Calculated properties

| crystal | symmetry | system | theory | remark | result | observed |
|---|---|---|---|---|---|---|
| ordered NbS$_{1.5}$Se$_{0.5}$ | P3m1 | under biaxial strain of +2% in the (0001) plane, other dimensions fixed | DFT (r2SCAN) | - | calculated electronic band gap 0.00 eV | - |
| NbPBr | P$\bar{6}$m2 | +1.5% biaxial strain parallel to (0001) | DFT (LDA) | doubtful | density of states within about 0.2 eV of the Fermi energy 0.430 states/eV per atom | - |
| MgZnSnO4 | Imma | at 3 GPa | DFT (LDA) | - | calculated direct band gap 1.528 eV | - |
| WGe$_2$SiO$_8$ | C2 | - | PET-OMat-S (machine-learned potential) | - | volume 17.3 Å³ per atom | - |
| rhombohedral BaTiO3 | R3m | +1% biaxial strain in the (0001) plane | DFT-PBE | - | lowest zone-centre optic mode frequency (negative when imaginary) 146.4 cm-1; orientationally averaged electronic relative permittivity ε$_r$,∞ 5.409; long-wavelength index of refraction (isotropic average) 2.326; n$_e$ − n$_o$ -0.170 | unstrained BaTiO3 (P4mm): electronic permittivity = 5.76 (approximate, square of visible refractive index 2.4), size of the birefringence = 0.097 (single crystal, at 450 nm); unstrained BaTiO3 (phase not stated): refractive index = 2.4 (single crystal, at 589 nm, described as isotropic) |
| spinel LiTi2O4 | Fd-3m | - | MACE-MPA-0 (machine-learned potential) | - | volume 10.7 Å³ per atom | volume = 10.55 Å³/atom (diffraction) |
| ordered Cd$_{0.5}$Zn$_{0.5}$Se | R3m | - | DFT-PBE | - | calculated density 5.222 g/cc; average nearest-neighbour interatomic distance 2.536 Å; lattice parameter along the a axis 4.215 Å; lattice parameter c 20.82 Å; average Se-site bond length (4 nearest neighbors) 2.591 Å | - |
| ordered ZnSiSe$_{1.5}$Te$_{1.5}$ | Cm | - | PBE+D3(BJ) | - | lattice parameter along the a axis 13.80 Å; lattice constant b 3.616 Å; lattice parameter c 10.14 Å; calculated density 5.303 g/cc; average nearest-neighbour interatomic distance 2.461 Å; ∠(a, c) of the conventional cell 93.68 deg | - |